Computed values

* Cu₃Al (P4/mmm, No. 123), -4.5% uniaxial deformation along [001]: EAM (force field) (remark: without LO-TO splitting) highest zone-center phonon 317 cm-1
* WMoS₂Se₂ (P-6m2, No. 187): rev-vdW-DF2 (remark: without LO-TO splitting) highest zone-center phonon 417 cm-1
* NbMo₂CrN₄ (P2/m, No. 10), +1.5% uniaxial deformation along [100]: PET-OMat-S (machine-learned potential) energy relative to the unstrained cell 2.468 meV/atom, uniaxial stress, positive in tension 5.247 GPa
* CdSnS₂ (P4mm, No. 99): rev-vdW-DF2 formation energy -0.37 eV/atom
* PbZnS₂ (P3m1, No. 156): PBEsol density 6.868 g/cm³, mean distance to the nearest neighbour 2.667 Å, lattice constant a 3.820 Å, lattice constant c 19.33 Å, mean distance from the S site to its 6 nearest neighbours 2.741 Å
* Fe₃Pd₂ (P4/mmm, No. 123): PBE volume 13.5 Å³/atom
* Cs₂LiInCl₄ (P4mm, No. 99): PW91 hole mass (harmonic mean over directions) 3.008 m_e
* CdHgSSe (P3m1): PBEsol density 6.569 g/cm³, mean distance to the nearest neighbour 2.558 Å, lattice constant a 4.234 Å, lattice constant c 6.903 Å, mean distance from the Hg site to its 4 nearest neighbours 2.594 Å
* ZnGeN2 (R-3m): PBE+D3(BJ) hole mass (harmonic mean over directions) 0.620 m_e, shear modulus (Hill average) 104.8 GPa, Young's modulus (Hill average) 268.4 GPa, elastic constant C11 442.2 GPa, elastic constant C12 114.0 GPa
* rutile-type silica: HSE06@PBE calculated band gap 7.85 eV [measured: optical gap 8.75 eV (single crystal, 290 K, optical absorption threshold)]
* TiVO4 (Cmmm): PBE density of states within about 0.2 eV of the Fermi level 0.483 states/eV per atom, spin polarisation near the Fermi level 99.63 %, largest spin moment on one atom 0.771 μB
* YAlN₂ (C2/m, No. 12): rev-vdW-DF2 hole mass (harmonic mean over directions) 1.062 m_e
* TiNbGe₂Si₂ (C2, No. 5): PBEsol formation energy -0.55 eV/atom
* hexagonal close-packed molybdenum: PBE density 9.884 g/cm³, mean distance to the nearest neighbour 2.759 Å, lattice constant a 2.759 Å, lattice constant c 4.892 Å, mean distance from the Mo site to its 12 nearest neighbours 2.839 Å [measured: Mo (Im-3m): density 10.22 g/cm³ (at STP)]
* RuCu₂Al (Fm-3m, No. 225): LDA volume 12.2 Å³/atom
* HfWMo₂N₄ (P2/m, No. 10), +1.5% biaxial strain parallel to (100), zero out-of-plane strain: PBE mean distance to the nearest neighbour 2.215 Å, shortest distance from N to its first shell of neighbours 2.190 Å, longest distance from N to its first shell of neighbours 2.279 Å